- Ta2Ru4CuNi (P4/mmm): r2SCAN density of electronic states g(E) within roughly 0.2 eV on either side of the Fermi level 0.718 states/eV per atom
- LuPdAl (Pnma): PET-OMat-S (machine-learned potential) volume per atom 19.2 Å³ per atom
- BaCaHg2As2 (P-3m1): PET-OMAD-S (machine-learned potential) volume per atom 26.3 Å³ per atom
- BiIn3Pd2 (Fmm2): BEEF-vdW density of electronic states g(E) within roughly 0.2 eV on either side of the Fermi level 0.417 states/eV per atom
- Ba3O5Pb (P-43m): GW (G₀W₀@HSE06) theoretical minimum vertical band gap 2.375 eV
- Al2Ga2P3Sb (Cm): MACE-MPA-0+D3(BJ) (machine-learned potential) (remark: without LO-TO splitting) highest phonon wavenumber at q = 0 (without LO–TO splitting) 435 cm^-1
- carbon diselenide (Pnma): LDA harmonic mean of the directional hole effective masses 1.640 mₑ
- S5SrY4 (R-3m), in the SrY4Se5 lattice: PBEsol (remark: doubtful: the k-mesh, or the interpolation on it, may be too coarse) density of electronic states g(E) within roughly 0.2 eV on either side of the Fermi level 0.381 states/eV per atom
- Ba2IrO6 (Fm-3m), under biaxial strain of +1.5% in the (110) plane: PET-OMat-S (machine-learned potential) strain energy 1.612 meV atom⁻¹, direction-averaged in-plane stress σip (positive for tension) 1.111 GPa
- Co2Ga2Se5 (P-3m1): rVV10 density of electronic states g(E) within roughly 0.2 eV on either side of the Fermi level 0.250 states/eV per atom, spin polarization P close to the Fermi level 87.30 %, largest on-site spin moment 1.026 Bohr magnetons, MAE per atom (> 0 for easy axis) -0.008 meV atom⁻¹, uniaxial magnetocrystalline anisotropy constant Ku (positive for easy axis) -0.063 MJ/m³, orbital magnetic moment of the most magnetic element 0.069 Bohr magnetons
- dibarium ferrite (P4/mmm), ↑↑↓↓ spin order: HSE06 magnetic moment 0.00 Bohr magnetons per atom
- HfLu2O6Sr (R-3), in the SrLa2HfO6 lattice: PBEsol elastic stiffness c13 26.91 GPa, elastic stiffness c33 163.7 GPa, elastic stiffness c44 41.98 GPa, polycrystalline Poisson's ratio ν (Hill average) 0.230, aggregate compressional wave velocity VP 4.611 km/s, vt (polycrystal) 2.729 km/s
- CuLa2NiSi4 (Amm2): r2SCAN volume per atom 18.3 Å³ per atom
- Co3MnRu2 (C2/m), in the MnFe2Co3 lattice: PBEsol average nearest-neighbour interatomic distance 2.350 Å, average of the 8 shortest interatomic distances from the Ru site 2.469 Å
- As2Mg6Mn (P-62m): HSE06 magnetic moment 0.47 Bohr magnetons per atom
- half-Heusler BiNdNi: PBEsol density of electronic states g(E) within roughly 0.2 eV on either side of the Fermi level 2.774 states/eV per atom, average vF 0.470 10⁵ m/s, spin polarization P close to the Fermi level 96.18 %, largest on-site spin moment 3.106 Bohr magnetons
- RuIr6Ni (P4/mmm): PBEsol min. optical phonon freq. at Γ (imag. as negative) 110.8 cm^-1
- Se4SnTi (P-42c): SevenNet-l3i5 (machine-learned potential) enthalpy of formation -0.61 eV atom⁻¹
- C6H7FO3 (P1), at 4 gigapascals: rVV10 volume per atom 7.1 Å³ per atom; vs lab value: C6H7FO3 (P1) at ambient pressure: volume = 8.39 Å³/atom (150 K, diffraction)
- AlCuGaPt (F-43m): mBEEF density of electronic states g(E) within roughly 0.2 eV on either side of the Fermi level 0.209 states/eV per atom, average vF 11.89 10⁵ m/s
- Ca2MnSbO6 (C2/m), +2.4% shear strain between [001] and [010]: PBEsol (remark: not the ground state; doubtful: the gap is so narrow that the bands may be inverted) electron effective mass m* 0.80 mₑ
- C13H11Br2N2Sb (Cm), under biaxial strain of +1.6% in the (001) plane: DSH theoretical minimum vertical band gap 4.503 eV
- C2H6O6 (P21/c), at 1.5 gigapascals: PET-MAD-S 1.6+D3(BJ) (machine-learned potential) min. optical phonon freq. at Γ (imag. as negative) 71.49 cm^-1
- CoHfSi2Ta (I-4m2): PBEsol magnetic moment 0.30 Bohr magnetons per atom
- BeHgSe4Si (I-4): r2SCAN GH 25.51 GPa, VRH Young's modulus 64.65 GPa, elastic stiffness c11 69.04 GPa, elastic stiffness c12 30.13 GPa, elastic stiffness c13 37.78 GPa
- V2FeCo3 (C2), +4.5% biaxial strain in the (001) plane: PBEsol theoretical bandgap energy 0.00 eV
- Hg3Mg2Se7Zn2 (R3m): r2SCAN enthalpy of formation -0.74 eV atom⁻¹
- S10V4Zr (P-3m1): rev-vdW-DF2 magnetic moment 0.18 Bohr magnetons per atom
- BaCa2NP (P4/mmm): r2SCAN (remark: doubtful) cell length c 5.338 Å, average of the 2 shortest interatomic distances from the Ba site 2.669 Å
- mercuric selenide (I4/mmm): RPA@r2SCAN (remark: doubtful: it includes the strain energy of another functional's geometry) enthalpy of formation 0.02 eV atom⁻¹; vs lab value: HgSe (F-43m): formation enthalpy = -10.35 kcal/mol, or -0.2244 eV/atom (298 K)
- La2Sc2HfZrPt4 (C222): PBEsol elastic Debye temperature θD 198.9 K
- C5H5N3S (P-1): r2SCAN+rVV10 (remark: doubtful) harmonic mean of the directional hole effective masses 3.581 mₑ